First-principles data

formula & space group & method & average volume per atom [Å^3/atom] & lab value \\
\hline
diamond cubic Si & Fd-3m & DFT-PBE & 20.4 & volume = 20.02 Å³/atom (diffraction) \\